DFT results

paraelectric Al2BaO4, +2.4% uniaxial strain along [0001], other dimensions held
functional: B3PW91
computed energy band gap: 5.95 eV
observed: unstrained Al2BaO4 (P63): band gap = 5.8 eV (approximate)

Al2Ti5C3 in R-3m, #166, -1% uniaxial strain along [11-20]
functional: HISS
computed energy band gap: 0.00 eV

Sr2Ni2SnSi3 in Cm, -1.5% uniaxial strain along [100]
functional: HISS
computed energy band gap: 0.00 eV

Al6ScMg in P4/mmm, #123
functional: rev-vdW-DF2
computed energy band gap: 0.00 eV

GdCa3NP2 in Immm, #71
functional: hybrid DFT (HSE06)
computed energy band gap: 0.94 eV

Ga2AuAgSe4 in Fmm2, #42
functional: DFT (PBEsol)
computed energy band gap: 0.00 eV

2H-VTe2 in P63/mmc, #194
functional: PBEsol+DMFT
computed energy band gap: 0.00 eV

EuCo4As3 in P4/mmm, on the lattice of EuCo4P3
functional: MS-PBEl
computed energy band gap: 0.00 eV

Ca2ScO3F in P4/nmm
functional: DFT (r2SCAN)
computed energy band gap: 4.39 eV

CaMn2O5 in Pmmn, +3% uniaxial strain along [001]
functional: hybrid DFT (HSE06)
computed energy band gap: 1.98 eV

Ta2WGe2 in P4/mbm, +3% biaxial strain in the (001) plane, other dimensions held
functional: r²SCAN+SOC
computed energy band gap: 0.00 eV

HfGa2-type Al2Ti, at 5 GPa
functional: PBEsol+DMFT
computed energy band gap: 0.00 eV

SiTe in Cmc21, #36, started as Cmc21
functional: vdW-DF
computed energy band gap: 0.17 eV
observed: SiTe (amorphous): optical gap = 1.24 eV (mobility edge to mobility edge transition, pump-probe reflectivity)

VMo3S8 in Cmcm, #63
functional: HSE12s
computed energy band gap: 0.00 eV

In3Zr2Hf3 in Immm, #71
functional: HSE03
computed energy band gap: 0.00 eV

SnTe3 in P4/nmm, #129, started as P4/nmm
functional: LDA (VWN)
computed energy band gap: 0.00 eV

CsCl-type SrTe in Pm-3m, at 1 GPa
functional: hybrid DFT (HSE06)
computed energy band gap: 1.02 eV
observed: SrTe (Fm-3m) at ambient pressure: smallest direct gap = 3.6 eV (optical spectroscopy)

hcp Co
functional: hybrid DFT (HSE06)
computed energy band gap: 0.00 eV
observed: band gap = 0 eV (a metal, no gap)

Ge2Sn4Se5Te in P3m1, #156, +3% shear strain between [1-100] and [11-20]
functional: AM05
computed energy band gap: 0.18 eV

Ta3Zn2O8 in C2/m, #12
functional: hybrid DFT (HSE06)
computed energy band gap: 0.00 eV

CuAg2NTe4 in P-42c, #112
functional: DFT (LDA)
computed energy band gap: 0.00 eV

MgSr2H6 in P-3m1, #164, +1% uniaxial strain along [11-20]
functional: DD-PBE0
computed energy band gap: 4.05 eV

ordered Sn0.5Ge0.5O2 in Cm, #8
functional: PBEsol+U
computed energy band gap: 0.57 eV

infinite-layer CuSrO2 in P4/mmm, #123, +1.5% uniaxial strain along [001]
functional: hybrid DFT (HSE06)
computed energy band gap: 0.00 eV
observed: unstrained CuSrO2 (phase not stated): optical gap = 1.8 eV (charge-transfer gap)

Ga7InTe2Se6 in P3m1, #156, at 6 GPa
functional: r²SCAN50
computed energy band gap: 2.51 eV

kesterite ZnCu2GeTe4, +1% uniaxial strain along [001]
functional: hybrid DFT (HSE06)
computed energy band gap: 0.55 eV

Zn3CdSe3Te in Ima2, #46
functional: GAM
computed energy band gap: 0.59 eV

GaIn3As3Sb in Amm2, #38
functional: SOGGA11
computed energy band gap: 0.00 eV

Pt3Cu5 in I-4m2
functional: hybrid DFT (HSE06)
computed energy band gap: 0.00 eV

WCu in Pmma
functional: hybrid DFT (HSE06)
computed energy band gap: 0.00 eV

Mn5WTi4 in P4/mmm, #123
functional: DFT (r2SCAN)
remark: doubtful
computed energy band gap: 0.00 eV

Rh2UGe2 in Fmmm, #69
functional: hybrid DFT (HSE06)
computed energy band gap: 0.00 eV
observed: Rh2UGe2 (phase not stated): band gap = 0 eV (a metal, no gap)